Simulation summary

CdZn2O3 [Cm], +1.2% biaxial strain in the (001) plane by DFT (PBE) -> calculated band gap 0.15 eV
AlHf6SiC4 [P-6m2, hexagonal] by DFT (PBE) -> energy of formation -0.88 eV per atom
ordered CsPbCl1.5I0.5Br [Pmm2, orthorhombic] by DFT (PBEsol) -> volume 39.3 Å³ per atom
TiSnPb2O6 [Pmm2, orthorhombic], sheared by +6.75% between the [100] and [010] axes by HSEsol -> calculated smallest direct gap 2.956 eV
FePtNi6 [P4/mmm], +3% uniaxial strain along [110] by MACE-MPA-0 (machine-learned potential) -> volume 11.8 Å³ per atom
Pd2RuIrGe2 [P-6m2] by SevenNet-l3i5 (machine-learned potential) -> energy of formation -0.19 eV per atom
MnFeCoGa [F-43m] by DFT (PBEsol) -> lattice constant a 5.647 Å, density 8.830 g/cm³, mean distance to the nearest neighbour 2.445 Å [experiment: a = 5.811 Å (300 K, powder X-ray diffraction)]
Nb2SSe2Te [P3m1], +0.5% biaxial strain in the (0001) plane by optB88-vdW -> density of states within about 0.2 eV of the Fermi level 1.030 states/eV per atom, energy relative to the unstrained cell 0.646 meV/atom, mean in-plane stress, positive in tension 0.823 GPa
rodolicoite (FePO4) by DFT (PBE) (remark: not the ground state) -> energy of formation -1.82 eV per atom [experiment: formation enthalpy = -1267 kJ/mol (α, 298 K)]
ilmenite-type NbLiO3 by DFT-LDA -> energy of formation -2.95 eV per atom [experiment: NbLiO3 (rhombohedral, R3c): formation enthalpy = -1342 kJ/mol (powder, 298 K, oxide melt solution calorimetry with thermochemical cycle)]
Ni5Pd4Fe2Mn [Pmmm, orthorhombic] by PET-OMat-S (machine-learned potential) -> energy of formation -0.10 eV per atom
Mg3Sr [P63/mmc, hexagonal], +2.25% biaxial strain parallel to (0001) by r2SCAN meta-GGA -> strain normal to the (0001) plane -1.186 %
ZnGeN2 [P3m1, trigonal] by r2SCAN meta-GGA -> volume 11.5 Å³ per atom [experiment: ZnGeN2 (Pna21): volume = 11.40 Å³/atom (diffraction)]
ordered Ga1.5Al0.5NSb [Cmm2, orthorhombic] by DFT (PBEsol) -> energy of formation -0.06 eV per atom
SnZrSe4, free-standing 2D crystal, +2.4% in-plane uniaxial strain perpendicular to the shortest lattice vector by r2SCAN meta-GGA -> density of states within about 0.2 eV of the Fermi level 0.162 states/eV per atom
IrMn3N [Pm-3m, cubic], +0.5% biaxial strain parallel to (001) by LAK (remark: doubtful) -> density of states within about 0.2 eV of the Fermi level 1.274 states/eV per atom
Ir2MgO4 [Fd-3m, cubic], +1% biaxial strain parallel to (001) by mBJ -> calculated smallest direct gap 2.504 eV
SnCsClI2 [Pmmm, orthorhombic], [010] axis strained uniaxially by -0.5% by PBE+D3(BJ) -> volume 41.5 Å³ per atom
rhombohedral Al4C3 [R-3m, rhombohedral], [0001] axis strained uniaxially by -2% by DFT (PBEsol) -> energy relative to the unstrained cell 5.268 meV/atom, uniaxial stress, positive in tension -7.466 GPa
ordered AlAs0.5Sb0.5 [R3m, rhombohedral] by DFT (PBEsol) -> energy of formation -0.23 eV per atom
AlFeBi2O6 [C2/m, monoclinic], under 2 GPa pressure by AM05 -> volume 10.9 Å³ per atom
Li8SiGeO8 [Amm2], +1.6% uniaxial strain along [010] by rigid-ion Morse (force field) -> energy relative to the unstrained cell 0.912 meV/atom, uniaxial stress, positive in tension 1.938 GPa
Nb8C5 [R-3m, rhombohedral] by SevenNet-l3i5 (machine-learned potential) -> shear modulus (Hill average) 85.48 GPa, Young's modulus (Hill average) 222.6 GPa, elastic constant C11 303.6 GPa, elastic constant C12 112.0 GPa, elastic constant C13 135.1 GPa, elastic constant C33 319.3 GPa
W5TaN6 [Pm, monoclinic], +0.8% biaxial strain parallel to (001) by DFT (PBE) -> density of states within about 0.4 eV of the Fermi level 0.482 states/eV per atom, energy relative to the unstrained cell 2.158 meV/atom, mean in-plane stress, positive in tension 4.360 GPa